DFT results

1. LaCo2B2 (lanthanum cobalt boride) in I4/mmm, #139, -1.5% uniaxial strain along [001]: DFT-r2SCAN lattice parameter a 3.594 angstrom, lattice constant c 10.10 angstrom, crystal density 7.086 g/cm3, average nearest-neighbor distance 2.194 angstrom, distance from boron to the closest atom in its first coordination shell 1.978 angstrom, longest center-to-vertex distance in the B coordination polyhedron 1.978 angstrom [expt.: unstrained LaCo2B2 (I4/mmm): a = 3.611, c = 10.205 Å (300 K, synchrotron powder XRD)]
2. hydrogen chloride in Pm-3m, #221, at 1.5 GPa: rev-vdW-DF2 DOS near EF (about ±0.2 eV) 0.885 states/eV per atom, Fermi velocity averaged over the Fermi surface 4.176 10⁵ m/s, enthalpy relative to the Pnma phase 1647 meV/atom
3. SrMnBi2 in I-4m2, at 6 GPa: N12 V/N 24.7 Å3/atom [expt.: SrMnBi2 (I4/mmm) at ambient pressure: volume = 30.32 Å³/atom (diffraction)]
4. Ag2CuAu2 in I4mm: vdW-DF3-opt1 V/N 15.9 Å3/atom